Q: What does r2SCAN+rVV10 give for K3SbTe3 [P2_13, cubic]?
A: The volume is 39.1 Å^3/atom.
Experiment gives it a volume of 40.09 Å³/atom (diffraction).

Q: What does DFT (r2SCAN) give for Ni3MnO7 [P-1, triclinic] (remark: the magnetic order is undecided)?
A: The largest atom-resolved magnetic moment is 2.24 μ_B, the magnetic polarization J is 0.12 T, the magnitude of the spin polarization at the Fermi level is 92 % and the magnetic energy difference ΔE = E_other − E_FM (lowest-energy other order) is -7 meV per magnetic atom.

Q: What does r2SCAN+rVV10 give for lepidocrocite (FeO(OH)) [Cmc2_1, orthorhombic]?
A: The sliding barrier ΔE_slide is 19.52 meV/Å^2 and the interlayer sliding barrier (at the harder gap if there are two) is 19.52 meV/Å^2.

Q: What does DFT (r2SCAN) give for the (114) surface of LuCuAl4 [I4/mmm]?
A: The surface energy per unit area is 1.34 J m⁻².

Task: estimate the hybrid DFT (HSE06) result for ScAlO3 [P6_3/mmc, hexagonal].
Answer: volume 10.3 Å^3/atom
As measured, ScAlO3 (Pnma) has a volume of 9.30 Å³/atom (293 K, diffraction).

Q: What does DFT (r2SCAN) give for LaAuAl4Ge2 [R-3m, rhombohedral]?
A: The density is 5.87 g/cm3, the energy relative to competing phases is -12 meV/atom, the cohesive energy is 4.23 eV/atom and the density of states at the Fermi level is 0.20 per eV per atom.

Task: estimate the DFT (r2SCAN) result for a baddeleyite-type NbON(111) slab.
Answer: surface energy per unit area 1.40 J m⁻²

Q: What does r2SCAN+rVV10 give for the (201) surface of PbSn3O8 [P2/m]?
A: The VBM depth below vacuum is 7.53 eV.

Task: estimate the DFT (r2SCAN) result for CaSn2As2 [R-3m, rhombohedral].
Answer: volume 26.4 Å^3/atom

Task: estimate the r2SCAN+rVV10 result for In5Sn2Bi5 [C2/m, monoclinic].
Answer: density 8.91 g/cm3, energy relative to competing phases 120 meV/atom, cohesive energy 2.65 eV/atom and density of states at the Fermi level 0.52 per eV per atom

Task: estimate the DFT (r2SCAN) result for Au2Al7N7 [P3m1].
Answer: formation energy from the elements -1.31 eV/atom

Q: What does hybrid DFT (HSE06) give for TiSi3C4 [P3m1, trigonal]?
A: The volume is 10.9 Å^3/atom.

Task: estimate the PBE0 result for LiScTi2O6 [R-3].
Answer: computed energy gap 6.10 eV

Q: What does DFT-PBEsol give for CaGa2 [P6/mmm, hexagonal]?
A: The density is 4.66 g/cm3, the energy relative to competing phases is 44 meV/atom and the density of states at the Fermi level is 0.43 per eV per atom.

Q: What does DFT (r2SCAN) give for NaHg8 [I4/mmm, tetragonal]?
A: The volume is 26.1 Å^3/atom.

Q: What does DFT (r2SCAN) give for RhSbSe [P2_13, cubic]?
A: The volume is 20.1 Å^3/atom.

Q: What does r2SCAN+rVV10 give for ZrI3 [Pmmn, orthorhombic]?
A: The magnetization M is 0.00 Bohr magnetons per atom.

Q: What does phonons at Γ and the response to a field (r2SCAN+rVV10) give for PdS2 [P2_1/c, monoclinic] (temperature: 600, bands: hse06, carriers: electrons, doping: 19)?
A: The relative permittivity ε_r (static, AMSET input) is 12.9 and the effective polar optical phonon energy is 12 meV.

Task: estimate the r2SCAN+rVV10 result for AgVS2 [P63/mmc].
Answer: volume 17.2 Å^3/atom

Task: estimate the HSEsol result for Cd2ZnGaSi2As5Se [P1, triclinic].
Answer: computed energy gap 1.79 eV

Task: estimate the r2SCAN+rVV10 result for KMn2HTe2 [P4/mmm, tetragonal].
Answer: density 4.79 g/cm3, energy relative to competing phases 36 meV/atom and cohesive energy 3.18 eV/atom

Q: What does r2SCAN with the gap of HSE06, with independent particles give for BaLaNb2O3N3 [Pmc2_1, orthorhombic]?
A: The max. principal RI (λ = 633 nm) is 2.80.

Task: estimate the Boltzmann equation in r2SCAN result for Gd3BiO3 [C2/m] (remark: without scattering by spins).
Answer: ratio of κ_L in the most conductive direction to that in the least conductive at 300 K (Boltzmann transport, r²SCAN) 2.03, r2SCAN BTE phonon thermal conductivity κ_ph in the direction of poorest heat conduction at 300 K 1.74 W m-1 K-1 and Tr(κ_L)/3 at 300 K from DFT (r2SCAN) and the Boltzmann transport equation 2.49 W m-1 K-1

Task: estimate the r2SCAN+U result for Li2NiO3 [C2/m].
Answer: formation energy from the elements -1.60 eV/atom

Q: What does DFT (r2SCAN) give for SrAl3 [Cmcm, orthorhombic]?
A: The shear modulus is 33 GPa and the elastic modulus is 82 GPa.

Task: estimate the DFT (r2SCAN) result for RbTlO2 [R-3m, rhombohedral].
Answer: computed energy gap 1.28 eV

Task: estimate the r2SCAN+rVV10 result for GaGe2AsTe6 [R3, rhombohedral].
Answer: shear modulus 16 GPa and elastic modulus 41 GPa

Q: What does DFT (r2SCAN) give for TaNbO3F3 [Cc, monoclinic]?
A: The square root of the Fermi-surface average of v_F² is 3.96 10⁵ m/s.

Task: estimate the DFT (r2SCAN) result for a BaLa3SbSi3O13(010) slab [P2_1, monoclinic].
Answer: surface energy per unit area 0.75 J m⁻²

Q: What does DFT (r2SCAN) give for an AlGe2Si2As(011) slab [Imm2, orthorhombic] (remark: may be polar)?
A: The surface energy per unit area is 1.27 J m⁻².

Q: What does hybrid DFT (HSE06) give for ZnAlAsSe [R3m, rhombohedral]?
A: The computed E_g^dir is 2.47 eV and the computed band gap including spin-orbit coupling is 2.36 eV.

Q: What does DFT (r2SCAN) give for the (11-26) surface of Ti3N [R-3c]?
A: The surface energy per unit area is 2.40 J m⁻².